ordered HgS$_{0.5}$Se$_{0.5}$ (P3m1, #156), (0001) biaxial strain, ε = -2.4% by DFT (PBEsol) (remark: without LO-TO splitting) -> top optical phonon 257 cm⁻¹
ordered Ga$_{0.5}$Al$_{0.5}$Bi (P3m1, #156) by WC (remark: without LO-TO splitting) -> top optical phonon 288 cm⁻¹
SnGeO4 (Cmmm), -0.8% uniaxial strain along [100] by DFT (PBE) (remark: without LO-TO splitting) -> top optical phonon 751 cm⁻¹
WTa (Cmmm, #65) by DFT (PBEsol) (remark: without LO-TO splitting) -> top optical phonon 199 cm⁻¹
Pt2Cu3 (R-3m) by MEAM (force field) (remark: without LO-TO splitting) -> top optical phonon 210 cm⁻¹
Ba$_{2}$F$_{2}$ClI (P4mm, #99), under uniaxial strain of +1% in the [110] direction by DFT (PBEsol) (remark: without LO-TO splitting) -> top optical phonon 273 cm⁻¹
Al$_{2}$Ru (I4/mmm, #139) by r2SCAN meta-GGA (remark: without LO-TO splitting) -> top optical phonon 452 cm⁻¹
Ti2CoNiSi2 (P21/m) by PET-OMat-S (machine-learned potential) (remark: without LO-TO splitting) -> top optical phonon 428 cm⁻¹
beta-tin Si (I41/amd), -1% biaxial strain in the (001) plane by GFN1-xTB (tight binding) (remark: without LO-TO splitting) -> top optical phonon 314 cm⁻¹ [experiment: unstrained Si (Fd-3m): highest zone-centre phonon = 520 cm⁻¹ (Raman scattering)]
ZnCaO$_{2}$ (P3m1, #156) by DFT-LDA (remark: without LO-TO splitting) -> top optical phonon 542 cm⁻¹
rock-salt zinc telluride (Fm$\bar{3}$m, #225) by PW91 (remark: without LO-TO splitting) -> top optical phonon 60 cm⁻¹ [experiment: ZnTe (zinc blende, F-43m): highest zone-centre phonon = 177 cm⁻¹ (single crystal, 300 K, off-resonance Raman)]
ordered Sn$_{0.5}$Si$_{1.5}$GeC (Cm, #8) by SevenNet-l3i5 (machine-learned potential) (remark: doubtful: it relaxed to a cell whose proportions differ from the given one's by over 8%; without LO-TO splitting) -> top optical phonon 738 cm⁻¹
wurtzite indium arsenide (P6$_{3}$mc, #186) by DFT (PBE) (remark: without LO-TO splitting) -> top optical phonon 201 cm⁻¹ [experiment: InAs (P63mc): highest zone-centre phonon = 217.2 cm⁻¹ (nanostructure, 78 K, Raman scattering)]
ordered Rb$_{0.5}$Na$_{0.5}$F (R$\bar{3}$m, #166), using the CsNaF$_{2}$ cell parameters by DFT (PBE) (remark: without LO-TO splitting) -> top optical phonon 234 cm⁻¹
CsCl-type CuTi by PET-OMat-S (machine-learned potential) (remark: without LO-TO splitting) -> top optical phonon 205 cm⁻¹
ordered Ge$_{0.5}$Sn$_{0.5}$Se$_{2}$, nanosheet, both in-plane lattice constants changed by +1.6% by DFT-LDA (remark: without LO-TO splitting) -> top optical phonon 280 cm⁻¹